C4H11NO4 (Pca21): calculated and measured properties

Volume. Calculations give 7.82 Å³/atom with r²SCAN+rVV10. Measurements give 8.47 Å³/atom (298 K, diffraction).